[OFR2] Ge2Si2C in Imm2, under 12 GPa: DOS near EF (about ±0.2 eV) = 0.092 states/eV per atom
[r2SCAN] K4WO5 in I4, +2% biaxial strain in the (110) plane: calculated band gap = 3.82 eV
[PBEsol] Zr5Ni4Al in P4/m, uniaxial [110] strain of -0.8%: DOS near EF (about ±0.2 eV) = 0.710 states/eV per atom, E_strain = 0.457 meV/atom, uniaxial stress σ (positive in tension) = -0.943 GPa
[MACE-MPA-0 (machine-learned potential)] C15 ZrCo2 in Fd-3m, +1.5% biaxial strain in the (001) plane: softest optical mode frequency at q = 0 (negative if unstable) = 100.9 cm⁻¹
[PET-OMat-S (machine-learned potential)] HfPdP in P-62m: softest optical mode frequency at q = 0 (negative if unstable) = 79.85 cm⁻¹
[PBEsol] TiMnO4 in P21/c, biaxially strained by -1% in the (001) plane: maximum local spin moment = 2.252 μ_B, E_strain = 2.606 meV/atom, mean in-plane stress σ∥ (positive = tensile) = -4.258 GPa
[r2SCAN-L] WPd12 in Im-3: DOS near EF (about ±0.4 eV) = 1.176 states/eV per atom
[PET-OMat-S (machine-learned potential)] Au4Ni in I4/mmm: G_VRH = 21.40 GPa, E_Hill = 61.18 GPa, C11 = 159.5 GPa, C12 = 135.6 GPa, C13 = 138.1 GPa, C33 = 157.6 GPa
[PBEsol] Hf3NbO8 in Cmmm (remark: doubtful: a missing or small moment may come from starting with too little spin, or none): DOS near EF (about ±0.4 eV) = 0.402 states/eV per atom
[PBEsol] VMnCo6 in P-6m2: K0 = 290 GPa
[r2SCAN] elemental silver in I4/mmm: DOS near EF (about ±0.2 eV) = 0.264 states/eV per atom, ⟨vF⟩ = 14.68 10⁵ m/s
[evGW0@r2SCAN] LiNbRuSi in F-43m: calculated band gap = 0.45 eV
[PBEsol] Mo3Pt4Co in Cmm2: K0 = 283 GPa
[HSE06] Pb2SeS3 in Cmmm: ΔE vs. Fmm2 order = -2.668 meV/atom
[r2SCAN] TiAl2 in Cmmm, under 4.5 GPa: average volume per atom = 15.2 Å³/atom [experiment: TiAl2 (Cmmm) at ambient pressure: volume 16.09 Å³/atom (diffraction)]
[CHGNet 0.3.0 (machine-learned potential)] BaCoNi3O8 in R-3m, cell parameters taken from CaCoNi3O8: C44 = 9.50 GPa, Voigt-Reuss-Hill Poisson ratio ν_VRH = 0.442, polycrystalline P-wave velocity = 5.892 km s⁻¹, aggregate shear-wave velocity VS = 1.908 km s⁻¹, Debye temperature from elastic constants = 285.0 K
[rev-vdW-DF2] HfNbSnS6 in Cm: E_f = -1.09 eV atom⁻¹
[PBEsol] Co2PtIr2Al3 in Pmm2: mass density = 12.45 g cm⁻³, average distance from each atom to its closest neighbor = 2.478 Å, a-axis length = 2.887 Å, lattice parameter b = 4.255 Å, c lattice constant = 8.453 Å, mean distance d_avg of the 12 nearest atoms from the Ir site = 2.712 Å
[r2SCAN] Al2STe2 in Imm2: calculated band gap = 2.82 eV
[PBEsol] Fe3CoPt2 in P2/m: average volume per atom = 12.6 Å³/atom
[r2SCAN] Ir2CuAl4 in R-3m, biaxially strained by +0.5% in the (0001) plane: a-axis length = 4.233 Å, c lattice constant = 19.90 Å, mass density = 8.970 g cm⁻³, average distance from each atom to its closest neighbor = 2.506 Å, shortest Ir–X distance (X in the first shell) = 2.487 Å, distance from Ir to its farthest first-shell neighbor = 2.889 Å
[rSCAN] SrAgBi in P-6m2 (remark: doubtful: it includes the strain energy of another functional's geometry): E_f = -0.64 eV atom⁻¹
[r2SCAN] Pb2Cd3SnSe6 in P3m1: median photon energy of the optical transitions = 2.921 eV
[r2SCAN] C15b MgLaNi4, biaxially strained by +1.5% in the (001) plane: average volume per atom = 14.9 Å³/atom
[rev-vdW-DF2] AuH4WNTe4 in I-4 (remark: without LO-TO splitting): maximum zone-center phonon frequency (no LO-TO splitting) = 3195 cm⁻¹
[r2SCAN] VCo2Ga in Pm-3m (remark: doubtful: it includes the strain energy of another functional's geometry): ΔE vs. Fm-3m order = 76.14 meV/atom
[GW (G0W0 from r2SCAN)] orthorhombic-I ZrO2 in Pbca, +4.5% shear strain between [010] and [001]: calculated Eg^dir = 5.402 eV [experiment: unstrained ZrO2 (monoclinic, P21/c): smallest direct gap 5.3 eV (electron energy loss spectroscopy)]
[PBEsol+DMFT] FeCoPd6 in P4/mmm, -0.75% biaxial strain in the (001) plane: largest screened d-shell local moment in the paramagnetic phase = 3.005 μ_B, maximum equal-time d-shell moment = 3.117 μ_B
[PET-MAD-S 1.6 (machine-learned potential)] Pb2SnHgTe4 in Cmmm: K0 = 39 GPa
[HSE06+D3(BJ)] rock salt cadmium selenide: energy per atom referenced to the NiAs-type structure = -33.37 meV/atom
[evGW@r2SCAN] InGaAl8As4P6 in Pm, +1.5% biaxial strain in the (001) plane, other dimensions held: calculated Eg^dir = 2.193 eV
[r2SCAN+SOC] MnCo in Pm-3m: calculated band gap = 0.00 eV